HfSiO4 (I41/amd, tetragonal) / PBE0 / calculated E_g^dir 8.40 eV / mass density 6.94 g/cm3 / formation energy with respect to competing phases -24 meV/atom; vs lab value: density 7 g/cm³ (hafnon, zircon type)
Heusler Ru2VGa(311) surface / r²SCAN / surface energy 3.06 J m-2
SrW2O6 (Pnma, orthorhombic) / HSE06 / mean atomic volume 13.2 A^3/atom
Cu3Au-type VIr3 / PBEsol / mean atomic volume 13.7 A^3/atom; vs lab value: volume 13.85 Å³/atom (diffraction)
LaCoGeN (P4/nmm) / r²SCAN / formation energy -0.86 eV/atom
β′-Mg9Si5, Mg(i) / the study of a defect (r2SCAN, against HSE06's band edges) / defect formation enthalpy at mid-gap E_F under the growth conditions most favourable to the defect 2.33 eV / midgap interstitial formation energy E_form relative to the elemental phase 2.03 eV
SiSeS (P21/c, monoclinic) / DD-RSH-CAM / bandgap calculated with the DD-RSH-CAM functional 4.21 eV
CuNbO3F (P-1, triclinic) / r²SCAN / formation energy -2.29 eV/atom
Sn3S4 (C2/m, monoclinic) / r2SCAN+rVV10 / bulk modulus B 40 GPa
Hf2CoAl3 (P63/mmc) / r²SCAN / formation energy -0.52 eV/atom
Zr2AlN (P63/mmc) / r²SCAN / magnetization M 0.00 μB/atom
HgZnSn2Sb4 (I-4), (100) surface / RPBE / surface energy 0.21 J m-2
CuCd2GaTe4 (I-42m, tetragonal) / r2SCAN+rVV10, without spin-orbit coupling, averaged at 300 K, over all directions / average hole effective mass 0.64 m0
BaAl2Sb2O7 (R32) / r2SCAN+rVV10 / mean atomic volume 17.0 A^3/atom
BaLaMgRuO6 (I-4, tetragonal), neutral Vac(O) / r²SCAN / M_tot(with vacancy) − M_tot(pristine) 1.54 μ_B
NiCo2S4 (Fd-3m, cubic) / r²SCAN / magnetization M 0.00 μB/atom